Calculated properties

compound & symmetry & experiment & method & theoretical band gap [eV] \\
\hline
N-Nb2O5 & - & Nb2O5 (phase not stated): band gap 3.4 eV (approximate) & HSE06 & 3.0 \\
Nb2In4C5 & R-3m & - & r2SCAN & 0.0 \\
fergusonite LaNbO4 & - & optical gap 4.35 eV (from a fit that allows for excitons, at an unstated temperature, by diffuse reflectance, on a powder) & r2SCANh & 5.2 \\
Rh3Sb & Pmmn & - & r2SCAN & 0.0 \\